Formula & Symmetry & Case & Functional & Result & measured \\
\hline
rhombohedral CdCl₆Si & R3, rhombohedral & nanosheet, 2 layers & rev-vdW-DF2 & cleavage energy 0.20 J/m2 & - \\
monoclinic MoTa₆ & C2/m, monoclinic & - & PBE & density of states within about 0.2 eV of the Fermi level 1.081 states/eV per atom & - \\
SeSnTe & - & As_Se center in a sheet, 8.33% As & r²SCAN & density of states within about 0.4 eV of the Fermi level 0.301 states/eV per atom & - \\
rhombohedral AlGaO₃ & R32, rhombohedral & neutral Ga_Al center, 40-atom cell & HSE06 & calculated widest gap near the Fermi level 5.456 eV; calculated gap between filled and empty levels 5.456 eV & AlGaO3 (alloy, R-3c): band gap 6.45 eV (film, XPS energy-loss onset) \\